According to GGA-PBEsol, ZrVN2 (#44) has a cell volume per atom of 10.3 A^3/atom.
At the r²SCAN level, LiBiCr4O8 (#44) shows a net magnetic moment μ of 0.00 μ_B/atom.
According to MACE-MPA-0 (machine-learned potential), TiAlN (#157) has an enthalpy of formation of -0.92 eV/atom.
According to GGA-PBEsol, W3Mo5N8 (P3m1) has a cell volume per atom of 9.9 A^3/atom.
At the GGA-PBEsol level, LiIrAl2 (#225) shows an enthalpy of formation of -0.72 eV/atom.
At the GGA-PBEsol level, hexagonal SrMnO3 (#194) (remark: not the ground state) shows a density of 5.486 g/cm³, an average nearest-neighbor distance ⟨dNN⟩ of 2.048 Å, an a-axis length of 5.423 Å, a c of 9.060 Å and a minimum distance from Mn to any other atom of 1.873 Å. In the lab, it shows a = 5.447, c = 9.083 Å (4H hexagonal perovskite, ceramic, 300 K, powder XRD).
According to RPBE, Mn2Fe2PtNi5 (#99) (-0.5% [001] uniaxial strain) has a net magnetic moment μ of 1.62 μ_B/atom.
According to GGA-PBE, NaMn2InTe4 (#121) has a directional harmonic mean hole mass ⟨1/mh*⟩⁻¹ of 1.364 mₑ and a largest local magnetic moment (spin contribution) of 4.016 Bohr magnetons.
At the r²SCAN level, alpha-quartz GeO2 shows an energy per atom referenced to the P3221 structure of 0.00 meV per atom.
At the GW (G₀W₀@PBE) level, Li4PCl (#166) (ε_biax = -1% in the (0001) plane) shows a calculated lowest direct band-gap energy E_dir of 1.860 eV.
According to r²SCAN, BaLiAgGeSe4 (#82) (+3% [001] uniaxial strain) (remark: doubtful) has an εs of 10.2.
At the MACE-MPA-0 (machine-learned potential) level, TiCo6Ge3Si3 (#156) shows an enthalpy of formation of -0.40 eV/atom.